Crystal & Symmetry & System & measured & Theory & Remark & Result \\
\hline
Ca$_3$EuBi$_2$Sb$_4$ & Cm & - & - & PET-OMat-S (machine-learned potential) & - & cell volume per atom 31.2 Å³ per atom \\
MgSc$_2$SnO$_6$ & - & (10$\bar{1}$0)-cut slab, thickness t ≈ 9 Å (ordered-cell indices), In substitution at the outermost Sc sites & - & HISS & - & electron affinity (EA) 4.35 eV \\
VB2 & - & (10-11) film, about 8 Å thick & - & r2SCAN & - & electronic DOS in a window of about ±0.2 eV centered on the Fermi energy 0.333 states/eV per atom \\
CoCu & R-3m & (10-11) surface, 6.4 Å film & - & HSE06 & doubtful: the cells may be in different spin or electronic states, so their differences needn't come from the stated change & electronic DOS in a window of about ±0.2 eV centered on the Fermi energy 0.283 states/eV per atom; spin polarization near the Fermi level -13.53 % \\
Mn2FeGe & F-43m & - & - & PBEsol & doubtful & C$_{12}$ 173.9 GPa; C$_{44}$ 166.0 GPa; largest single-site spin moment (m$_{max}$) 2.424 μ_B; Hill-averaged Poisson ratio 0.271; longitudinal wave velocity of the polycrystalline aggregate 6.614 km/s; transverse sound velocity v$_t$ of the polycrystalline aggregate 3.709 km/s \\
Ba$_2$BiTaO$_6$ & R$\bar{3}$ & Cl on the O site, site fraction 1/24 & Ba2BiTaO6 (R-3): band gap 3.2 eV (film, 40 nm, optical absorption) & r2SCAN & - & calculated maximum gap around the Fermi energy 2.464 eV; calculated energy gap between occupied and unoccupied states 0.000 eV \\
CaPb$_2$Te$_3$(10$\bar{1}$0) & P$\bar{3}$m1 & slab thickness = 11.8 Å & - & SOGGA & - & surface energy per unit area 0.55 J m⁻² \\
Pd$_7$SnP$_2$Te$_2$ & I4/mmm & Sb on the Te site, site fraction 1/4 & - & mBEEF & doubtful: the average over energy may be far from the value at the Fermi level itself, and can even change the other way & electronic DOS in a window of about ±0.4 eV centered on the Fermi energy 0.377 states/eV per atom \\
6R-tantalum disulfide & R3m & N on the S site (site 1 of 4), site fraction 1/16 & - & r2SCAN+D3(BJ) & doubtful: the cells may differ in a second way, such as a distortion that only some of them made, so their differences needn't come from the stated change & electronic DOS in a window of about ±0.4 eV centered on the Fermi energy 0.444 states/eV per atom \\
KLiTlSb & R3m & - & - & PBEsol & - & G$_{VRH}$ 9.12 GPa; Young's modulus E in the Hill approximation 23.45 GPa; C$_{11}$ 39.48 GPa; C$_{12}$ 14.78 GPa; C$_{13}$ 11.35 GPa \\
In$_2$AlAsSb$_2$ & I$\bar{4}$m2 & - & - & HSE06 & - & calculated energy band gap 0.72 eV \\
KNa$_2$Sb(110) & Fm$\bar{3}$m & slab thickness = 13.6 Å & - & LDA (VWN) & doubtful: it includes the strain energy of another functional's geometry & surface energy per unit area 0.43 J m⁻² \\
Sr$_3$PtAl$_2$InSn$_2$ & Amm2 & - & - & LDA (VWN) & doubtful: it includes the strain energy of another functional's geometry & Sr$_3$PtIn$_3$Sn$_2$–Sr$_3$PtAl$_3$Sn$_2$ mixing energy (P$\bar{6}$2m endmembers as reference) -1.369 meV atom⁻¹ \\
scandium(III) sulfide (Sc$_2$S$_3$) & R$\bar{3}$ & neutral interstitial Sc, 30 atoms/cell & undoped Sc2S3 (Fddd): band gap 2.8 eV & DD-PBE0 & - & calculated maximum gap around the Fermi energy 1.350 eV; calculated energy gap between occupied and unoccupied states 0.000 eV \\
NiAgSe$_3$(010) & C2/m & slab thickness = 11.6 Å & - & LDA & - & electronic DOS in a window of about ±0.2 eV centered on the Fermi energy 0.689 states/eV per atom \\
Ge$_4$C & R$\bar{3}$m & Sb on the Ge site (site 3 of 4), site fraction 1/24 & - & r2SCAN & - & electronic DOS in a window of about ±0.4 eV centered on the Fermi energy 0.143 states/eV per atom \\
YSc$_2$In$_2$N$_5$(110) & I4/mmm & slab thickness = 7.0 Å & - & HSE06 & - & ionization energy 4.27 eV \\
CsYbCoS$_3$ & Cmcm & neutral interstitial Yb, 36 atoms/cell & - & PBEsol & doubtful; 4f moments left out & electronic DOS in a window of about ±0.4 eV centered on the Fermi energy 0.599 states/eV per atom; spin polarization near the Fermi level -20.96 %; net spin magnetisation per cell 11.48 μ_B; largest single-site spin moment (m$_{max}$) 2.181 μ_B \\
ScRhPtIn & - & (100) film, about 11 Å thick, with Cd for the outermost In & - & HSE06 & - & calculated energy band gap 0.00 eV \\
KAg2FeV2O8 & P-3 & neutral K-on-Ag antisite, 42-atom cell & - & PBEsol & not the ground state & net spin magnetisation per cell 15 μ_B; largest single-site spin moment (m$_{max}$) 3.803 μ_B \\
LiPVO$_4$F & P$\bar{1}$ & Mo on the vanadium site (site 1 of 2), doped with 25% molybdenum & - & PBEsol & - & electronic DOS in a window of about ±0.4 eV centered on the Fermi energy 0.343 states/eV per atom; spin polarization near the Fermi level 100 %; net spin magnetisation per cell 9 μ_B \\
BaMg2Ag2Ga2 & R-3m & (10-11) surface, 11.6 Å film & - & r2SCAN & - & surface energy per unit area 0.97 J m⁻² \\
AgCu$_2$PS$_4$ & Pmn2$_1$ & - & - & PBEsol & - & cell volume per atom 17.9 Å³ per atom \\
Mg$_2$ScWO$_6$ & R3 & Sr on the Mg site (site 2 of 2), site fraction 1/8 & - & HSE06 & doubtful: the cells may be in different spin or electronic states, so their differences needn't come from the stated change & electronic DOS in a window of about ±0.4 eV centered on the Fermi energy 0.311 states/eV per atom \\